Computed values

At the HSE level, rhombohedral Mg2SSe (R-3m, rhombohedral) (-2% (0001) biaxial strain) shows a calculated band-gap energy of 2.8 eV.
According to GGA-PBEsol, tetragonal AuRh (I41/amd, tetragonal) (at the lattice parameters of RhPt) has a net magnetic moment μ of 0.3 Bohr magnetons per atom.
At the r²SCAN level, In4LaY (F-43m) shows a lowest zone-centre optic mode frequency (negative when imaginary) of 38.52 1/cm.
At the GGA-PBEsol level, In2Al2N3As (Pm) (-3% biaxial strain in the (001) plane, other dimensions held) shows a calculated band-gap energy of 0.0 eV.
According to HSE, ScZn2 (P6/mmm) has a calculated band-gap energy of 0.0 eV.
At the vdW-DF-C09 level, rhombohedral B6Si (R-3m, rhombohedral) shows a volume of 9 Å³ per atom. In experiments on B6Si (Pm-3m), the volume is 10.06 Å³/atom (diffraction).
At the GAM level, Mg2GeO4 (Imma) (+1% uniaxial strain along [001]) shows an E(ε) − E(0) of 0.405 meV per atom and a uniaxial normal stress (compression negative) of 1.553 GPa.
At the PBE0 level, trigonal AlN3PSb3 (P3m1, trigonal) shows a calculated band-gap energy of 0.7 eV.
At the HISS level, cubic Ag2In (Fd-3m, cubic) shows a calculated band-gap energy of 0.0 eV.
At the MACE-MPA-0 (machine-learned potential) level, monoclinic GeSSeSn (Cm, monoclinic) shows a bulk modulus K of 16 GPa.
At the GGA-PBEsol level, rhombohedral BBe2F2O3Rb (R32, rhombohedral) (remark: without LO-TO splitting) shows a highest Γ-point phonon frequency of 1291 1/cm.
At the HSE level, orthorhombic FeO4V (F222, orthorhombic) shows a volume of 11 Å³ per atom. In experiments on FeO4V (Cmcm), the volume is 11.86 Å³/atom (diffraction).
At the GGA-PBEsol level, cubic BaF6Pd (Fm-3m, cubic) shows a total (electronic + ionic) dielectric constant of 5.
At the r2SCAN+rVV10 level, Mg2OS (Pmmn) shows a volume of 14 Å³ per atom.
According to GGA-PBEsol, orthorhombic Cd4PbSe5 (Imm2, orthorhombic) (+3.6% [100]/[010] shear strain) has a lowest zone-centre optic mode frequency (negative when imaginary) of 16.75 1/cm.
According to r²SCAN, cubic Au4In7Sb (P-43m, cubic) has a lowest zone-centre optic mode frequency (negative when imaginary) of 48.46 1/cm.